Within r2SCAN meta-GGA, Ba<sub>5</sub>O<sub>4</sub>Te (No. 71) is found to have an atomic volume of 25.7 A^3/atom. Within r2SCAN+rVV10, verbeekite (palladium diselenide) is found to have an atomic volume of 20.4 A^3/atom. In experiments on PdSe2 (Pbca), the volume is 21.20 Å³/atom (diffraction). Within r2SCAN meta-GGA, La4PtZn (Pmn21) is found to have an atomic volume of 29.6 A^3/atom. Within r2SCAN+rVV10, NaSH (sodium hydrogen sulfide) (No. 99) is found to have an atomic volume of 21.4 A^3/atom. Within r2SCAN+rVV10, TlSbP2Se6 (P21) is found to have an atomic volume of 26.8 A^3/atom. Within r2SCAN+D4, Bi<sub>2</sub>Ti<sub>2</sub>S<sub>5</sub> (No. 187) is found to have an atomic volume of 21.7 A^3/atom. La<sub>2</sub>O<sub>2</sub>Te (lanthanum oxytelluride) (No. 139) was studied in r2SCAN+rVV10, where its atomic volume equals 22.1 A^3/atom. When it is measured, the volume is 22.26 Å³/atom (diffraction). K<sub>2</sub>Ti<sub>6</sub>O<sub>13</sub> (potassium hexatitanate) (No. 12) was studied in HSE06 hybrid DFT, where its atomic volume equals 13.8 A^3/atom. KZnAs (No. 187) was studied in r2SCAN+rVV10, where its atomic volume equals 25.9 A^3/atom. Measurements on KZnAs (P63/mmc) find a volume of 26.43 Å³/atom (diffraction). delafossite copper tantalum nitride was studied in r2SCAN+rVV10, where its atomic volume equals 12.3 A^3/atom. In experiments on CuTaN2 (R-3m), the volume is 12.38 Å³/atom (293 K, diffraction). Within r2SCAN meta-GGA, L21 YbPd<sub>2</sub>Sn is found to have an atomic volume of 18.9 A^3/atom. Measurements on it find a volume of 17.60 Å³/atom (diffraction). Within r2SCAN meta-GGA, CaBeAsF (No. 166) is found to have an atomic volume of 16.1 A^3/atom. Within r2SCAN+rVV10, CaAu<sub>2</sub>Al (No. 194) is found to have an atomic volume of 20.4 A^3/atom. Within r2SCAN meta-GGA, MnP<sub>2</sub> (manganese diphosphide) (No. 58) is found to have an atomic volume of 13.6 A^3/atom. ordered Na<sub>0.75</sub>Li<sub>2.25</sub>As (No. 221) was studied in r2SCAN meta-GGA, where its atomic volume equals 15.8 A^3/atom. Within r2SCAN meta-GGA, Na<sub>2</sub>Ga<sub>2</sub>S<sub>3</sub> (No. 12) is found to have an atomic volume of 21.3 A^3/atom. Sr<sub>3</sub>B<sub>2</sub>Se<sub>6</sub> (No. 58) was studied in r2SCAN+rVV10, where its atomic volume equals 29.1 A^3/atom. AuBrCl<sub>2</sub> (No. 20) was studied in rev-vdW-DF2, where its atomic volume equals 27.7 A^3/atom. CdGaCl5 (I-4) was studied in r2SCAN+rVV10, where its atomic volume equals 24.5 A^3/atom. Within r2SCAN+rVV10, NaSn2F5 (P-1) is found to have an atomic volume of 15.6 A^3/atom. Experimentally, NaSn2F5 (P42/nbc) has a volume of 17.40 Å³/atom (diffraction). Within r2SCAN meta-GGA, NbMnGe (No. 189) is found to have an atomic volume of 15.4 A^3/atom. In experiments on NbMnGe (P-62m), the volume is 14.94 Å³/atom (diffraction). HfAl<sub>2</sub>B<sub>6</sub> (No. 191) was studied in DFT (PBEsol), where its atomic volume equals 8.9 A^3/atom. Within r2SCAN meta-GGA, MoSiO<sub>4</sub> (No. 88) (spin-paired calculation) is found to have an atomic volume of 9.1 A^3/atom. KSrNi<sub>2</sub>N<sub>2</sub> (No. 47) was studied in r2SCAN+rVV10, where its atomic volume equals 17.9 A^3/atom.